Crystal  Space group  System  experiment  Method  Remark  Result
Nb₂CN  No. 123  biaxial ε_∥ = +1%, (001) plane  -  LDA  -  density of states N(E) averaged over approximately E_F ± 0.2 eV 0.450 states/eV per atom; ⟨v_F⟩ 7.827 10⁵ m/s
Cu₂HN  No. 160  -  -  PBE  without LO-TO splitting  highest-frequency Γ mode without LO–TO splitting 2853 cm⁻¹
gamma-InSe  -  -  C33 36 GPa  PBE+D3(BJ)  -  C33 34.09 GPa; C44 10.36 GPa; Voigt-Reuss-Hill Poisson ratio ν_VRH 0.267
TaWS₄  -  two-dimensional (2D) nanosheet, uniaxial strain of +1.5% in the sheet plane, transverse to the shortest primitive vector, no Poisson relaxation  -  PBE  -  density of states N(E) averaged over approximately E_F ± 0.2 eV 0.396 states/eV per atom